According to HSE, CoNi$_{3}$F$_{4}$Br$_{4}$ [Cm, monoclinic] (remark: not the ground state) has a largest spin moment on one atom of 2.667 μB.

At the WC level, Zn2Cu [P4/nmm] shows a density of states within about 0.2 eV of the Fermi level of 0.215 states/eV per atom.

At the GGA-PBEsol level, NbCu$_{3}$ [P4/nmm, tetragonal] shows an energy of formation of 0.0 eV/atom.

According to BEEF-vdW, HfTiSe$_{2}$Te$_{2}$ [P$\bar{3}$m1, trigonal] has a lowest optical phonon at the zone centre (negative if imaginary) of 19.20 cm⁻¹.

At the r²SCAN level, Ga$_{2}$SbN$_{2}$As [P3m1, trigonal] shows a density of states within about 0.2 eV of the Fermi level of 0.136 states/eV per atom, a Drude plasma energy (mean over directions) of 3.015 eV, a Drude plasma energy (in the basal plane) of 3.674 eV, a Drude plasma energy (along c) of 0.520 eV, a resistivity times mean free path, ρλ (mean over directions) of 36.94 10⁻¹⁶ Ω m² and a resistivity times mean free path, ρλ (in the basal plane) of 24.94 10⁻¹⁶ Ω m².

According to PET-OMAD-S (machine-learned potential), PdAuAgCu [P4mm, tetragonal] has an energy of formation of -0.1 eV/atom.

According to GGA-PBEsol, Li$_{5}$InO$_{4}$ [C2/m, monoclinic] has a volume of 11 Å³/atom.

At the GGA-PBEsol level, MgCd$_{2}$ZnS$_{3}$O [Pm, monoclinic] shows a hole mass (harmonic mean over directions) of 0.387 m_e, a shear modulus (Hill average) of 20.83 GPa, a Young's modulus (Hill average) of 56.91 GPa, a highest zone-centre vibration of the computed cell of 520.8 cm⁻¹, an energy of mixing from MgCd2ZnO4 and MgCd2ZnS4 in the Pm structure of 39.91 meV/atom and a Poisson's ratio (Hill average) of 0.366.

At the HSE level, PtPd$_{2}$NiGe$_{2}$ [P$\bar{4}$m2, tetragonal] shows a density of states within about 0.2 eV of the Fermi level of 0.144 states/eV per atom.

According to r²SCAN, Ba$_{4}$Sb$_{3}$AsO$_{14}$ [C2/m, monoclinic] has a density of 6.375 g/cm³, a mean distance to the nearest neighbour of 2.049 Å, a lattice constant a of 13.05 Å, a lattice constant b of 7.627 Å, a lattice constant c of 7.895 Å and a β of the conventional cell of 126.4 °.

At the MS-B86bl level, orthorhombic RuB$_{2}$ shows an energy of formation of -0.3 eV/atom.

At the r2SCAN-L level, CdO [Fm-3m] (-2.4% uniaxial strain along [001], other dimensions held) shows a density of states within about 0.2 eV of the Fermi level of 0.124 states/eV per atom, an energy relative to the unstrained cell of 6.337 meV/atom and a uniaxial stress, positive in tension of -5.890 GPa.

According to HSE06+D3(BJ), AgAuCl$_{4}$ [C2/c, monoclinic] has a volume of 24 Å³/atom. In experiments on it, the volume is 24.88 Å³/atom (diffraction).

At the HSE level, Pb$_{4}$CGe$_{3}$ [P$\bar{4}$m2, tetragonal] (biaxially strained by +1.5% in the (001) plane) shows a density of states within about 0.2 eV of the Fermi level of 0.228 states/eV per atom, an energy relative to the unstrained cell of 3.020 meV/atom and a mean in-plane stress, positive in tension of 1.038 GPa.

According to r²SCAN, HfZrGe2As2 [P4mm] has a resistivity from phonons at 300 K (in the basal plane) of 14.90 μΩ cm, a resistivity from phonons at 300 K (along c) of 91.06 μΩ cm, an electron-phonon coupling constant λ of 0.500 and an electrons' mean free path at 300 K of 8.375 nm.

At the HSE level, RbSnInCl$_{6}$ [P312, trigonal] shows a calculated band gap of 3.8 eV.